Simulation summary

Crystal & Symmetry & System & Theory & Result & measured \\
\hline
CsZn4P2As & P4/mmm & - & r2SCAN & theoretical smallest valence-to-conduction band gap at the same k-point 0.456 eV & - \\
MoCdSr$_2$O$_6$ & I4/m & - & TASK & theoretical smallest valence-to-conduction band gap at the same k-point 3.192 eV & - \\
tetragonal copper silver chloride (Cu$_3$AgCl$_4$) & #121 & +1.6% (001) biaxial strain, out-of-plane dimension fixed & GW (G₀W₀@HSE06) & theoretical smallest valence-to-conduction band gap at the same k-point 2.475 eV & - \\
InCl2Br & C2/m & +1.5% shear strain between [010] and [001] & r²SCAN+D3(BJ) & theoretical smallest valence-to-conduction band gap at the same k-point 3.787 eV & - \\
tetragonal gallium aluminum phosphide (GaAl$_5$P$_6$) & #115 & at p = 2 GPa & GW (G₀W₀@HSE06) & theoretical smallest valence-to-conduction band gap at the same k-point 2.441 eV & - \\
monoclinic sodium lead sulfide (Na$_2$Pb$_2$S$_3$) & #12 & - & HSE06 & theoretical smallest valence-to-conduction band gap at the same k-point 2.088 eV & - \\
Bi2S3 & R-3c & +1.6% uniaxial strain along [0001] & HSE06 & theoretical smallest valence-to-conduction band gap at the same k-point 1.888 eV; strain-induced change in total energy 0.634 meV atom⁻¹; tension-positive uniaxial stress 0.464 GPa & Bi2S3 (Pnma): smallest direct gap 1.7 eV (electrodeposited film) \\
ScZrTaO6 & P42nm & +2.4% biaxial strain in the (001) plane, other dimensions held & PBEsol & theoretical smallest valence-to-conduction band gap at the same k-point 3.321 eV & - \\
trigonal cesium cadmium yttrium fluoride (CsCdYF$_6$) & #149 & fixed RbCdYF$_6$ cell & r²SCAN+D3(BJ)-ATM+SOC & theoretical smallest valence-to-conduction band gap at the same k-point 5.857 eV & - \\
B20 ruthenium monosilicide & - & - & GLLB-SC & theoretical smallest valence-to-conduction band gap at the same k-point 0.430 eV & band gap 0.26 eV (electrical transport) \\
orthorhombic ordered AlP$_{0.25}$As$_{0.75}$ & #25 & uniaxially strained by -4.5% along [001] & GW (G₀W₀@r²SCAN) & theoretical smallest valence-to-conduction band gap at the same k-point 1.863 eV & - \\
rhombohedral hafnium titanium selenide (Hf$_2$TiSe$_6$) & #148 & - & HSE06+D3(BJ) & theoretical smallest valence-to-conduction band gap at the same k-point 1.270 eV; shear modulus (VRH average) 33.68 GPa; modulus of elasticity (Hill average) 80.75 GPa; elastic stiffness constant C$_{11}$ 135.6 GPa; elastic stiffness constant C$_{12}$ 26.63 GPa; elastic stiffness constant C$_{13}$ 12.36 GPa & - \\